Computed values

With HSE06, we obtain for lithium molybdate (Fddd) (no spin) a calculated E_gap of 6.19 eV.
With vdW-DF-cx, we obtain for Sb4(TeO4)(PO4)3 (Cm) a calculated E_gap of 0.46 eV.
Calculations on AlCrO3 (R-3) with HSE06 yield a calculated E_gap of 5.32 eV.
Calculations on MgInF5 (C2/c) with HSE06 yield a calculated E_gap of 7.07 eV.
With r²SCAN+rVV10, we obtain for indium phosphide a calculated E_gap of 1.04 eV. In experiments on InP (F-43m), the band gap is 1.34 eV (zincblende, 300 K, direct).
With r²SCANh, we obtain for Cu8Ga7OsO16 (P1) a calculated E_gap of 0.67 eV.
With HSEsol, we obtain for Na2SiO3 (Cmc21) a calculated E_gap of 5.72 eV.
Calculations on MgMn4O8 (Imm2) with HSE06 yield a calculated E_gap of 2.22 eV.
With HSE06, we obtain for double perovskite Sr2LaBiO6 a calculated E_gap of 3.65 eV.
With r²SCAN, we obtain for Ti2AuAl (I4/mmm) a calculated E_gap of 0.00 eV.
Calculations on raspite (lead tungstate) with DD-r²SCANH with spin-orbit coupling yield a calculated E_gap of 4.44 eV. When PbWO4 (P21/c) is measured, the optical gap is 3.75 eV (6 K, exciton band from reflectance with Kramers-Kronig analysis).
Calculations on AgC3ON3 (Pbca) with HSE06 yield a calculated E_gap of 2.93 eV.
With HSE06, we obtain for LaCu2O4 (C2/c) a calculated E_gap of 2.08 eV.
Calculations on chalcopyrite magnesium germanium phosphide with an optimally tuned hybrid with spin-orbit coupling yield a calculated E_gap of 2.21 eV. As measured, MgGeP2 (sphalerite, F-43m) has a band gap of 2.0 eV.
Calculations on CsTeSe3 (P21/c) with G0W0 with spin-orbit coupling yield a calculated E_gap of 1.50 eV.
Calculations on Zn4Se3S (R3m) with r²SCAN yield a calculated E_gap of 1.91 eV.
With r²SCAN+rVV10, we obtain for NaPt2Te3 (P-3m1) a calculated E_gap of 0.34 eV.
Calculations on Ag8Al8SeS15 (C2) with G0W0 with spin-orbit coupling yield a calculated E_gap of 3.35 eV.
Calculations on FeOCl-type titanium nitride bromide with r²SCAN+D4 yield a calculated E_gap of 0.90 eV.
With r²SCAN, we obtain for Ca12HfTi11(BO3)24 (P-1) a calculated E_gap of 3.56 eV.
Calculations on SrNi4Bi12 (Im-3) with r²SCAN+rVV10 yield a calculated E_gap of 0.00 eV.
Calculations on BiMg24Al15N32 (P1) (no spin) with r²SCANh yield a calculated E_gap of 2.89 eV.
Calculations on MgZn4Te5 (P3m1) with HSE06 with spin-orbit coupling yield a calculated E_gap of 1.98 eV.
Calculations on Lu6Ge4O17 (P2/c) with DD-r²SCANH with spin-orbit coupling yield a calculated E_gap of 6.80 eV.